First-principles data

crystal, symmetry, case, functional, remark, result, experimental value
triclinic Sc₆Si₂Te₃Se, P1̄, -, r²SCAN, -, lattice constant a 3.985 Å; lattice constant b 8.123 Å; lattice constant c 9.039 Å, -
orthorhombic NiSi, Pmmn, -, r²SCAN, -, lattice constant a 2.948 Å; lattice constant b 3.284 Å; lattice constant c 4.671 Å; density 6.373 g/cm³; mean distance to the nearest neighbour 2.335 Å; shortest distance between two atoms 2.335 Å, "a = 3.027 Å (powder XRD, on the paper's own axes); NiSi (B31 (MnP type), Pnma): density = 5.86 g/cm³"
post-perovskite MgGeO3, Cmcm, "Mn substituting for Ge, 1 in 6", r²SCAN, -, lattice constant a 2.809 Å; lattice constant b 9.326 Å; lattice constant c 6.929 Å; mean distance from the doped site to its 6 nearest neighbours 1.906 Å; change in volume per atom -0.195 %, -
monoclinic Ga₄PAs₃, Cm, -, r²SCAN, -, lattice constant a 26.02 Å; lattice constant b 3.969 Å; lattice constant c 6.872 Å, -
triclinic GeSbF₅, P1, "arsenic replacing antimony (AsSb) (site 2 of 2), site fraction 1/4", rVV10, -, lattice constant a 5.812 Å; lattice constant b 6.279 Å; lattice constant c 7.323 Å; mean distance from the doped site to its 5 nearest neighbours 2.150 Å; change in volume per atom 1.314 %, -
orthorhombic Sn₃Sr₅, Fmmm, "antimony replacing tin (SbSn) (8-fold site), site fraction 1/12", r²SCAN, -, lattice constant a 12.18 Å; lattice constant b 12.18 Å; lattice constant c 16.31 Å; mean distance from the doped site to its 8 nearest neighbours 3.661 Å; change in volume per atom -0.469 %, -
monoclinic TaS₄, C2/c, "antimony replacing sulfur (SbS) (site 4 of 4), 3.12% Sb-doped", r2SCAN+D3(BJ), -, lattice constant a 13.25 Å; lattice constant b 10.56 Å; lattice constant c 7.001 Å; mean distance from the doped site to its nearest neighbour 2.466 Å; change in volume per atom 1.361 %, -
gamma-Ni₂SiO₄, -, "lithium replacing nickel (LiNi), site fraction 1/8", r²SCAN, -, lattice constant a 7.999 Å; mean distance from the doped site to its 6 nearest neighbours 2.072 Å; change in volume per atom -1.576 %, -
Ba2AgSbO6, I4/m, -, r²SCAN, -, lattice constant a 5.629 Å; lattice constant c 9.214 Å; density 6.828 g/cm³; mean distance to the nearest neighbour 2.156 Å; mean distance from Ba to its 8 nearest neighbours 2.821 Å, -
trigonal Bi₄As₂Se₃, P3̄m1, "silicon replacing arsenic (SiAs), site fraction 1/8", r2SCAN+D3(BJ), -, lattice constant a 4.148 Å; lattice constant c 16.61 Å; mean distance from the doped site to its 6 nearest neighbours 2.914 Å; change in volume per atom -1.411 %, -
T′-La2CuO4, I4/mmm, "Sb substituting for Cu, 1 in 5", r²SCAN, -, lattice constant a 4.033 Å; lattice constant c 12.65 Å; mean distance from the doped site to its 4 nearest neighbours 2.105 Å; change in volume per atom 2.344 %, -
orthorhombic AlGaIr₂Zr₂, Amm2, -, r²SCAN, -, lattice constant a 6.142 Å; lattice constant b 4.391 Å; lattice constant c 7.588 Å; density 10.77 g/cm³; mean distance to the nearest neighbour 2.671 Å; mean distance from Ir to its 11 nearest neighbours 2.864 Å, -
trigonal SnHfS₄, P3m1, "lutetium replacing hafnium (LuHf) (site 1 of 2), site fraction 1/6", r2SCAN+D3(BJ), -, lattice constant a 3.664 Å; lattice constant c 23.51 Å; mean distance from the doped site to its 6 nearest neighbours 2.630 Å; change in volume per atom -0.288 %, -
triclinic CdLiBO₃, P1̄, -, HSE06, -, lattice constant a 5.194 Å; lattice constant b 5.237 Å; lattice constant c 6.178 Å; density 4.448 g/cm³; mean distance to the nearest neighbour 1.598 Å; shortest distance between two atoms 1.370 Å, "density = 4.5 g/cm³ (α, triclinic)"
Ga3Al2P2As3, Cm, -, r²SCAN, -, lattice constant a 13.10 Å; lattice constant b 3.950 Å; lattice constant c 9.675 Å, -
monoclinic AgGeTaO₅, C2/c, "magnesium replacing silver (MgAg), site fraction 1/4", r²SCAN, -, lattice constant a 7.023 Å; lattice constant b 8.826 Å; lattice constant c 7.486 Å; mean distance from the doped site to its 7 nearest neighbours 2.395 Å; change in volume per atom -0.674 %, -
AuTe2Cl, P1, -, rVV10, -, lattice constant a 4.070 Å; lattice constant b 4.855 Å; lattice constant c 6.571 Å; density 6.883 g/cm³; mean distance to the nearest neighbour 2.768 Å; mean distance from Cl to its nearest neighbour 2.861 Å, -
YNi3Cu2, P6/mmm, -, r²SCAN, -, lattice constant a 4.908 Å; lattice constant c 3.924 Å, -
tetragonal Ir₂TbGe₂, P4/nmm, -, PBEsol, -, lattice constant a 4.171 Å; lattice constant c 10.06 Å; density 13.07 g/cm³; mean distance to the nearest neighbour 2.580 Å; shortest distance between two atoms 2.393 Å, "a = 4.144, c = 10.222 Å"
tetragonal Ni₃Pd₂PtFe₄, P4mm, "cobalt replacing iron (CoFe) (site 4 of 4), 12.5% Co-doped", PBEsol, -, lattice constant a 2.599 Å; lattice constant c 18.00 Å; mean distance from the doped site to its 12 nearest neighbours 2.507 Å; change in volume per atom -0.389 %, -
cubic Mg₃CTe, Pm3̄m, -, r²SCAN, -, lattice constant a 4.467 Å; density 3.959 g/cm³; mean distance to the nearest neighbour 2.419 Å; mean distance from C to its 6 nearest neighbours 2.234 Å, -
Ga2Al4N3P3, P3m1, "Sn substituting for Ga (4-fold site), 1 in 8", r²SCAN, -, lattice constant a 3.514 Å; lattice constant c 17.22 Å; mean distance from the doped site to its 4 nearest neighbours 2.425 Å; change in volume per atom 1.386 %, -
orthorhombic Hg₆CdSeTe₆, Imm2, -, r²SCAN, -, lattice constant a 4.605 Å; lattice constant b 32.22 Å; lattice constant c 6.513 Å, -
trigonal AlAgY, P3m1, "magnesium replacing silver (MgAg), site fraction 1/18", r²SCAN, -, lattice constant a 4.619 Å; lattice constant c 7.051 Å; mean distance from the doped site to its 3 nearest neighbours 2.751 Å; change in volume per atom 0.476 %, -
triclinic In₃S₄, P1̄, -, r²SCAN, -, lattice constant a 3.841 Å; lattice constant b 6.546 Å; lattice constant c 7.274 Å, -
tetragonal SnPd₄Ca₂Ge₃, P4̄m2, "arsenic replacing germanium (AsGe) (4-fold site), site fraction 1/12", r²SCAN, -, lattice constant a 4.306 Å; lattice constant c 10.58 Å; mean distance from the doped site to its 4 nearest neighbours 2.711 Å; change in volume per atom 0.214 %, -
tetragonal Al₂CoIr₂MnTi₂, P4̄m2, "iron replacing manganese (FeMn), site fraction 1/4", r²SCAN, doubtful, lattice constant a 4.236 Å; lattice constant c 5.976 Å; mean distance from the doped site to its 8 nearest neighbours 2.582 Å; change in volume per atom -0.297 %, -
monoclinic Cd₂Si₂P₃As, C2, "tin replacing silicon (SnSi), 12.5% Sn-doped", HSE06, -, lattice constant a 12.14 Å; lattice constant b 5.760 Å; lattice constant c 5.799 Å; mean distance from the doped site to its 4 nearest neighbours 2.510 Å; change in volume per atom 2.292 %, -
tetragonal AuPtCa₂, P4/mmm, -, r²SCAN, -, lattice constant a 3.544 Å; lattice constant c 7.075 Å; density 8.826 g/cm³; mean distance to the nearest neighbour 3.040 Å; shortest distance between two atoms 3.013 Å, -
orthorhombic Al₄CrHf, Pmma, -, PBEsol, -, lattice constant a 7.599 Å; lattice constant b 3.916 Å; lattice constant c 6.555 Å, -
monoclinic MoCaO₄, C2/m, -, HSE06, -, lattice constant a 11.00 Å; lattice constant b 10.11 Å; lattice constant c 7.473 Å; β of the conventional cell 103.0 °, -
monoclinic CoMnO₄, C2/m, "iron replacing manganese (FeMn), site fraction 1/6", r2SCAN+D3(BJ), doubtful, lattice constant a 10.09 Å; lattice constant b 2.823 Å; lattice constant c 4.865 Å; mean distance from the doped site to its 6 nearest neighbours 1.856 Å; change in volume per atom -1.250 %, -